Q: What does HSE06 give for NaZrAsS (space group R3m, rhombohedral)?
A: The net magnetization is 0.0 μB/atom.

Task: estimate the PBE result for calcium aluminum boride (CaAlB<sub>3</sub>) (space group Pnma, orthorhombic).
Answer: ΔH<sub>f</sub> -0.2 eV atom⁻¹

Task: estimate the r²SCAN result for strontium iron oxide (Sr<sub>3</sub>Fe<sub>2</sub>O<sub>7</sub>) (space group Cmcm, orthorhombic) (remark: the magnetic order is undecided).
Answer: site magnetic moment (max.) 3.34 Bohr magnetons, magnetization 0.00 T, magnitude of the spin polarisation P at the Fermi energy 0.0 % and E(lowest non-FM order) − E(FM) 0.0 meV per magnetic atom
When Sr3Fe2O7 (I4/mmm) is measured, the ordered moment is 3.58 μB (for Fe, give or take 0.11, the in-plane moment of an elliptical helix, smaller along c, at 10 K, by neutron diffraction, on a single crystal).

Task: estimate the r2SCAN+U result for Na<sub>2</sub>FeTeO<sub>6</sub> (space group C2, monoclinic).
Answer: crystal density 4.46 g/cm3

Task: estimate the r2SCANh result for Bi2SeS2 (space group P-3m1).
Answer: V/N 28 Å³/atom

Task: estimate the r2SCAN+rVV10 result for Cs2PdI3Cl (space group Amm2).
Answer: ΔH<sub>f</sub> -1.3 eV atom⁻¹

Q: What does r²SCAN give for CsCl-type TiZn?
A: The shear modulus μ is 60 GPa and the tensile modulus is 156 GPa.

Task: estimate the r2SCAN+rVV10 result for NaLiMnSe2 (space group P3m1).
Answer: crystal density 3.78 g/cm3, energy above the convex hull of competing phases -14 meV atom⁻¹ and E<sub>coh</sub> 3.54 eV atom⁻¹

Task: estimate the r²SCAN result for Ag<sub>3</sub>P<sub>2</sub>O<sub>7</sub> (space group Cmm2, orthorhombic).
Answer: ΔH<sub>f</sub> -1.5 eV atom⁻¹

Q: What does r²SCAN give for Na<sub>2</sub>BeGeO<sub>4</sub> (space group Pc, monoclinic)?
A: The V/N is 11 Å³/atom.

Q: What does HSE06 give for RbAuSeO<sub>4</sub> (space group P2<sub>1</sub>/m, monoclinic)?
A: The calculated smallest valence-to-conduction band separation at the same k-point is 2.22 eV.

Task: estimate the PBE result for zinc hafnium fluoride (ZnHfF<sub>6</sub>) (space group Fm-3m, cubic).
Answer: ΔH<sub>f</sub> -3.2 eV atom⁻¹